First-principles data

Compound; Space group; Case; experiment; Method; Calculated bandgap [eV]
Nb6ON5; I4/mmm; -; -; HSE06; 0.0
tetragonal ZnCoTi6; No. 139; -; -; HSE03; 0.0
monoclinic ordered GaP0.6As0.4; No. 5; shear strain of +1.12% between the [010] and [001] directions; unstrained GaP0.6As0.4 (alloy, F-43m): band gap 2.1 eV (300 K); M05-2X; 4.0
tetragonal mercuric tungstate (HgWO4); No. 88; -; -; revPBE0; 4.2
triclinic SnPbTe2; No. 2; chemically ordered, C2/m; -; r²SCAN; 0.5
tetragonal Cu2Ni5Ti; No. 139; -1.6% isotropic strain within the (001) plane; -; HSE12; 0.0
Sn3Pb3S2Te4; Pm; +1% uniaxial strain along [100]; -; HSE03; 0.2
orthorhombic aluminium tetraoxycarbide (Al4CO4); No. 36; +2% isotropic strain within the (001) plane; -; GW (G0W0@PBEsol); 5.7
monoclinic Cd5SrSe6; No. 12; -; -; HSE12; 1.6
InSbO2; R-3m; -; -; HSE06; 0.0
orthorhombic Sb4N6S; No. 58; -; -; r²SCAN; 1.0
tetragonal Mo2PbSrO8; No. 82; +1.6% [001] uniaxial strain, lateral dimensions fixed; -; HSE06; 4.5
monoclinic Al5InP2Sb4; No. 8; -; -; HSEsol; 0.9
hexagonal BiSF; No. 186; keeping the BiSeF lattice; -; TASK; 2.5
monoclinic C5H4N2Se2; No. 11; +2% isotropic strain within the (010) plane; -; rVV10; 0.0
InNbO4; P2/c; -0.8% uniaxial strain along [100]; -; HSE06; 4.8
monoclinic C5H11NO5; No. 9; -; -; optB88-vdW; 5.2
LaSO; Cmce; -; optical gap 2.56 eV (the onset of absorption within the sulphur pairs, at an unstated temperature, by diffuse reflectance, on a powder); r2SCAN+rVV10; 1.8
CSe2; P42/mnm; -; -; r2SCAN0; 4.2
trigonal Al3B3N3SbP2; No. 157; +0.75% isotropic strain within the (0001) plane; -; HSE06; 1.3
kyanite (Al2SiO5); -; uniaxial [010] strain of +3%; unstrained Al2SiO5 (kyanite, P-1): band gap 9.4 eV (300 K, normal-incidence specular reflectance); r²SCAN; 6.5
monoclinic C5H8F4N2O; No. 15; external pressure of 1 GPa; -; HSE06+D3(BJ); 6.4
hexagonal Al3Co6Y2B; No. 187; uniaxial [0001] strain of -2%; -; HSE06; 0.0
orthorhombic NiLa2Sb; No. 62; uniaxial [001] strain of -1%; -; PBEsol+DMFT; 0.0